[strained cells' levels (r2SCAN, without spin-orbit coupling)] In7 K1 S14 Tl6 (space group R-3, No. 148), temperature: 600, bands: hse06, carriers: electrons, doping: 19: conduction-band deformation potential = 2.0 eV
[Boltzmann equation in PET-OMat, on a structure that the potential relaxed and DFT didn't] Cu1 Ho1 O2 (space group P6₃/mmc, No. 194), temperature: 300: ratio of coherences' conductivity κC to total lattice thermal conductivity at 300 K (Boltzmann equation, machine-learned force field) = 0.66 %, Γ_4ph/Γ_total of heat-carrying modes (300 K, BTE, ML potential) = 11.8 %, cutoff MFP giving half of the total lattice thermal conductivity at 300 K by the BTE with a machine-learned force field = 159.6 nm, κph(300 K) along a from Boltzmann transport with a machine-learned force field = 16.14 W/(m K), b-axis lattice thermal conductivity at 300 K (machine-learned interatomic potential, phonon BTE) = 16.14 W/(m K), lattice thermal conductivity κL in the c direction at 300 K from the phonon BTE with a machine learning interatomic potential = 21.51 W/(m K)
[r2SCAN meta-GGA] HgAs2 (space group P43212), (101) surface: specific surface energy = 0.34 J/m2
[r2SCAN meta-GGA] H4 K1 O5 Sb1 (space group P-1, No. 2): net magnetization = 0.00 μ_B/atom
[Boltzmann equation in PET-OMat, on a structure that the potential relaxed and DFT didn't] C1 Mn1 O3 (space group R-3c, No. 167), temperature: 300: average lattice thermal conductivity at 300 K from the Boltzmann transport equation with a machine-learned potential = 5.84 W/(m K), κph at 300 K along the most thermally conductive direction, from the BTE using a machine learning potential (MLP) = 6.09 W/(m K), lattice contribution to the thermal conductivity at 300 K, minimized over direction (Boltzmann equation, ML interatomic potential) = 5.72 W/(m K), MLIP-based Boltzmann-transport lattice thermal conductivity anisotropy (highest/lowest direction) at 300 K = 1.07, isotropic average of κl at 300 K in the absence of isotopic disorder (MLFF-based Boltzmann transport calculation) = 5.89 W/(m K), mean relative phonon linewidth at 300 K (BTE, machine-learning potential) = 1.90 % [measured: thermal conductivity 3.85 W/(m K) (polycrystal, 97% dense, 304 K, measured on a machined disk)]
[r2SCAN, for the best-conducting or the mean polarisation] FeCo2Si6 (space group P-3m1) (remark: above a zero of ε1 at 2.15 eV that is too damped to count): lowest plasmon energy (best-conducting or mean polarization) = 21.51 eV
[r2SCAN meta-GGA] ordered Ge₀.₂₅Si₀.₇₅ (space group I-42d, No. 122), (114) surface plane (remark: may be polar): specific surface energy = 1.50 J/m2
[r2SCAN meta-GGA] K3AlO3 (space group C2/m): calculated Eg = 3.65 eV
[r2SCAN, Reuss's bound at 300 K] B21 N5 O24 (space group R32, No. 155): Reuss bulk modulus KR at 300 K (r2SCAN) = 2.1 GPa
[r2SCAN+rVV10] trirutile-type MgTa₂O₆: ρ_calc = 7.87 g/cm3, decomposition energy (negative if stable) = -44 meV/atom, E_coh = 7.10 eV per atom
[r2SCAN meta-GGA] BaMg3AgIn (space group P-6m2), spin-orbit: if heavy: phonon-limited electrical resistivity at 300 K in the lowest-resistivity direction = 19.85 μΩ-cm, electrical resistivity anisotropy ratio (max/min) = 1.75, electrical resistivity due to phonon scattering at 77 K in the Ziman approximation, using r2SCAN with any correction for spin-orbit interaction = 5.46 μΩ-cm, phonon-limited TCR at 300 K (r2SCAN, including any SOC correction) = 0.349 % per K, Drude relaxation time at 300 K (r2SCAN, with any spin-orbit correction) = 9.0 fs, plasma frequency (r2SCAN, with any SOC correction) = 4.43 eV
[AMSET without the carriers' screening of phonons (r2SCAN's bands fitted to HSE06's, with spin-orbit coupling)] In1 S1 Sb1 (space group C2/m, No. 12): hole mobility at p = 10¹⁹ cm⁻³ and 600 K (AMSET) = 15 cm² V⁻¹ s⁻¹
[r2SCAN+rVV10] ordered BeTe₀.₅Se₀.₅ (space group Pna2₁, No. 33), (010) surface plane: specific surface energy = 0.57 J/m2
[r2SCAN+rVV10] Ca1 In2 Te3 (space group P-3m1, No. 164): modulus of rigidity = 15 GPa, E-modulus = 39 GPa
[r2SCAN meta-GGA] Sc3As2S (space group Immm): r2SCAN square-wire resistivity ρ (w = 8 nm, T = 300 K) = 29.5 μΩ-cm
[strained cells' stresses (r2SCAN+rVV10)] Ag3 As12 Ge3 K1 Si3 Sn4 (space group R3, No. 146), temperature: 300, bands: hse06, carriers: holes, doping: 19: longitudinal elastic constant cl (input to AMSET) = 76 GPa
[r2SCAN+rVV10] Cu1 Ga1 Hg2 Te4 (space group I-4, No. 82): ρ_calc = 7.11 g/cm3, decomposition energy (negative if stable) = 0 meV/atom, E_coh = 2.57 eV per atom
[r2SCAN meta-GGA] Na2 S5 Si1 Zn2 (space group P2₁, No. 4): static εr = 8.0
[r2SCAN+rVV10] Li1 S4 V1 W1 (space group Pmma, No. 51): average volume per atom = 16.3 Å3/atom
[r2SCAN meta-GGA] Ga1 Mg1 Na1 Se4 Sr1 (space group I-4, No. 82): net magnetization = 0.00 μ_B/atom
[r2SCAN meta-GGA] Ba4 Ca1 Nb2 O12 Ti1 (space group P6₃mc, No. 186): formation enthalpy = -3.27 eV per atom
[r2SCAN meta-GGA] Os1 Re1 Ru1 (space group Ama2, No. 40): TDDFT reflectance at 58.4 nm = 42.0 %, TDDFT reflectance at 30.4 nm = 0.86 %, attenuation length at a wavelength of 58.4 nm from time-dependent DFT = 3.7 nm, attenuation length at a wavelength of 30.4 nm from time-dependent DFT = 23.7 nm
[DD-RSH-CAM with spin-orbit coupling] double perovskite Sr₂AlTaO₆ (space group Fm-3m, No. 225): calculated Eg = 6.48 eV
[r2SCAN+rVV10] In2 S2 Se2 Sr1 (space group F222, No. 22): ρ_calc = 4.68 g/cm3, decomposition energy (negative if stable) = 60 meV/atom, E_coh = 3.88 eV per atom